At the r2SCAN0 level, cubic dysprosia (remark: 4f levels left out) shows a theoretical minimum vertical gap between the valence and conduction bands of 6.58 eV. As measured, it has a band gap of 5.0 eV.
At the evGW0 level, pyrite-type zinc disulfide (at the r²SCAN equilibrium geometry) shows a theoretical minimum vertical gap between the valence and conduction bands of 3.28 eV.
At the optB88-vdW level, CdSc2S4 thiospinel shows a theoretical minimum vertical gap between the valence and conduction bands of 0.94 eV. In experiments on it, the optical gap is 2.3 eV (spinel, optical absorption).
According to HSE06+D3, CsInCl3 (I4/m) has a theoretical minimum vertical gap between the valence and conduction bands of 2.82 eV. In the lab, CsInCl3 (I4/m) shows an optical gap of 2.9 eV (charge-ordered distorted double perovskite, 300 K, optical absorbance in diamond anvil cell).
At the vdW-DF3-opt2 level, GdFeO3 (Pnma) shows a theoretical minimum vertical gap between the valence and conduction bands of 0.48 eV. In experiments on GdFeO3 (Pnma), the band gap is 2.21 eV (powder, UV-vis absorption).
At the HSE06+D3 level, KIn(TeO3)2 (Pnma) shows a theoretical minimum vertical gap between the valence and conduction bands of 3.96 eV.
At the CAM-B3LYP level, monoclinic Sr2CaWO6 (at the r²SCAN equilibrium geometry) shows a theoretical minimum vertical gap between the valence and conduction bands of 7.85 eV. Measurements on it find a band gap of 3.51 eV (double perovskite, powder, optical gap quoted from earlier work).
According to revPBE, trimanganese tetraoxide (Mn3O4) (I41/amd, No. 141) has a theoretical minimum vertical gap between the valence and conduction bands of 1.01 eV.
At the evGW0 level, monoclinic germanium phosphide (geometry optimized at the r²SCAN+rVV10 level) shows a theoretical minimum vertical gap between the valence and conduction bands of 1.47 eV. In the lab, it shows a band gap of 0.9 eV.
According to HSEsol, B1 strontium selenide has a theoretical minimum vertical gap between the valence and conduction bands of 3.58 eV. When it is measured, the smallest direct gap is 4.47 eV (NaCl type, single crystal, 2 K, direct gap at X point).
At the r2SCANh level, spinel iron orthogermanate shows a theoretical minimum vertical gap between the valence and conduction bands of 1.57 eV. Experiment gives it an optical gap of 2.3 eV (spinel, single crystal, approximate, optical absorption edge).
According to AM05, Cs4Ge(P2Se6)2 (Pca21, No. 29) (remark: it relaxed far from the starting structure) has a theoretical minimum vertical gap between the valence and conduction bands of 1.64 eV.
At the r2SCAN level, orthorhombic ytterbium ferrite shows a theoretical minimum vertical gap between the valence and conduction bands of 0.17 eV. Measurements on it find an optical gap of 2.1 eV (orthorhombic).
According to r2SCANh, Ta3N5 (Cmcm) has a theoretical minimum vertical gap between the valence and conduction bands of 2.46 eV.
According to vdW-DF2, tetragonal lead(II,IV) oxide has a theoretical minimum vertical gap between the valence and conduction bands of 0.99 eV.
At the CAM-B3LYP level, Y3Sc2Al3O12 garnet (at the r²SCAN equilibrium geometry) shows a theoretical minimum vertical gap between the valence and conduction bands of 9.41 eV. In experiments on Y3Sc2Al3O12 (Ia-3d), the band gap is 6.0 eV (garnet, 298 K).